Calculated properties

crystal & space group & case & functional & remark & result & experiment \\
\hline
cubic perovskite BaZrO$_3$ & - & uniaxially strained by +1% along [001] & rSCAN & - & theoretical lowest direct band-gap energy E$_{dir}$ 3.952 eV & unstrained BaZrO3 (cubic perovskite, Pm-3m): smallest direct gap 5.3 eV (Γ-Γ) \\
Zn5S2SeTe2 & R3m & +0.5% uniaxial strain along [1-100] & AM05 & - & theoretical lowest direct band-gap energy E$_{dir}$ 0.483 eV & - \\
ordered SnSe$_{0.5}$Te$_{0.5}$ & Pmmn & in the unit cell of Pb$_2$SeTe & r2SCAN & - & theoretical lowest direct band-gap energy E$_{dir}$ 0.200 eV & - \\
ZrO$_2$ & P4$_2$/nmc & +1.5% shear deformation between [100] and [001] & r2SCAN & - & theoretical lowest direct band-gap energy E$_{dir}$ 4.713 eV & ZrO2 (tetragonal, P42/nmc): smallest direct gap 5.87 eV (film, nanostructure, 5 nm layers in Al2O3 nanolaminate, Al2O3 absorption subtracted, optical transmission and reflection) \\
Sn$_2$PbSiO$_8$ & Cmm2 & in the unit cell of Sn$_2$GeSiO$_8$ & WC & - & theoretical lowest direct band-gap energy E$_{dir}$ 1.311 eV & - \\
GaAl$_2$As$_2$Sb & I$\bar{4}$m2 & uniaxially strained by +1.5% along [100] & PBEsol+D3 & - & theoretical lowest direct band-gap energy E$_{dir}$ 0.810 eV & - \\
ordered In$_{0.4}$Al$_{0.6}$N & R3m & under an applied pressure of 15 GPa & GW (G₀W₀@HSE06) & - & theoretical lowest direct band-gap energy E$_{dir}$ 2.744 eV & - \\
InAuI$_2$ & C2/m & uniaxially strained by +1% along [100], zero transverse strain & HSE06 & - & theoretical lowest direct band-gap energy E$_{dir}$ 2.031 eV; strain energy per atom 0.325 meV/atom; σ$_{uniaxial}$ (tensile > 0) 0.244 GPa & - \\
ordered AuAlS$_{0.5}$Te$_{0.5}$Se & C2 & - & DD-r2SCANH & - & theoretical lowest direct band-gap energy E$_{dir}$ 2.307 eV & - \\
Cs2TlVSe4 & I-42m & -2.25% uniaxial strain along [110] & HSE06 & - & theoretical lowest direct band-gap energy E$_{dir}$ 2.555 eV & - \\
LiC$_2$O$_2$ & C2/m & +1% isotropic strain within the (010) plane & r2SCAN & - & theoretical lowest direct band-gap energy E$_{dir}$ 2.933 eV & - \\
AgNCO & P2$_1$/m & - & HSEsol & - & theoretical lowest direct band-gap energy E$_{dir}$ 4.549 eV & - \\
GeS2 & Fdd2 & - & B3LYP & - & theoretical lowest direct band-gap energy E$_{dir}$ 4.016 eV & - \\
AlBN$_2$ & P$\bar{4}$m2 & +2% isotropic strain within the (001) plane & rSCAN & - & theoretical lowest direct band-gap energy E$_{dir}$ 3.558 eV & - \\
NaInO2 & P63/mmc & on the lattice of NaYO2 & PBEsol & - & theoretical lowest direct band-gap energy E$_{dir}$ 1.556 eV & unstrained NaInO2 (R-3m): band gap 3.85 eV (powder, diffuse reflectance) \\
Pb$_2$Sn$_2$HgS$_5$ & Cm & ε$_{biax}$ = +1.5% in the (010) plane, all other strains zero & RS-DDH+SOC & - & theoretical lowest direct band-gap energy E$_{dir}$ 0.871 eV & - \\
HP1-SiS$_2$ & - & uniaxially strained by +0.8% along [010] & r2SCAN+D3(BJ) & - & theoretical lowest direct band-gap energy E$_{dir}$ 3.629 eV & - \\
ordered Ga$_{0.6}$Al$_{0.4}$As$_{0.2}$Sb$_{0.8}$ & Imm2 & uniaxially strained by +1.5% along [010], zero transverse strain & r2SCAN-L & - & theoretical lowest direct band-gap energy E$_{dir}$ 0.416 eV & - \\
ordered BeCd$_{0.5}$Zn$_{0.5}$Se$_2$ & Amm2 & - & RS-DDH & - & theoretical lowest direct band-gap energy E$_{dir}$ 3.000 eV & - \\
Pb$_4$CdTe$_5$ & R$\bar{3}$m & - & B1WC & - & theoretical lowest direct band-gap energy E$_{dir}$ 1.231 eV & - \\
ordered BeSe$_{0.5}$Te$_{0.5}$ & I$\bar{4}$2d & - & LDA & - & theoretical lowest direct band-gap energy E$_{dir}$ 1.972 eV & - \\
CsRbTe2 & Pmc21 & -2% biaxial strain in the (001) plane & DD-r2SCANH & - & theoretical lowest direct band-gap energy E$_{dir}$ 2.345 eV & - \\
InAsO4 & Cmcm & on the lattice of InVO4 & PBEsol & - & theoretical lowest direct band-gap energy E$_{dir}$ 1.597 eV & - \\
Cs$_2$P$_2$SO$_5$ & Imm2 & +1% isotropic strain within the (001) plane & WC & - & theoretical lowest direct band-gap energy E$_{dir}$ 4.164 eV & - \\
KCuI2 & I-42d & - & HSE06 & - & theoretical lowest direct band-gap energy E$_{dir}$ 2.828 eV & - \\
ordered Hg$_{0.5}$Zn$_{0.5}$S & R3m & - & HSE06 & - & theoretical lowest direct band-gap energy E$_{dir}$ 1.423 eV & - \\
Cs2TlPO4 & Imm2 & - & HSE06 & - & theoretical lowest direct band-gap energy E$_{dir}$ 5.063 eV & - \\
SrZrO$_2$Se & P4mm & - & DD-r2SCANH & - & theoretical lowest direct band-gap energy E$_{dir}$ 4.603 eV & - \\
ordered K$_{0.5}$Rb$_{0.5}$AlSe$_2$ & Pm & - & GW (G₀W₀@HSE06) & - & theoretical lowest direct band-gap energy E$_{dir}$ 4.770 eV & - \\
α-SnSe & - & +2.25% shear deformation between [010] and [100] & r2SCANh & doubtful: the cell may not be fully relaxed & theoretical lowest direct band-gap energy E$_{dir}$ 1.557 eV & unstrained SnSe (orthorhombic layered Pmcn, Pnma): smallest direct gap 1.05 eV (300 K, polarised white-light reflection/transmission) \\
B3N2As & I-4m2 & +1.5% uniaxial strain along [110] & HSE06 & - & theoretical lowest direct band-gap energy E$_{dir}$ 1.979 eV & - \\
Sr3S2Te & P-3m1 & - & HSE06 & - & theoretical lowest direct band-gap energy E$_{dir}$ 3.020 eV & - \\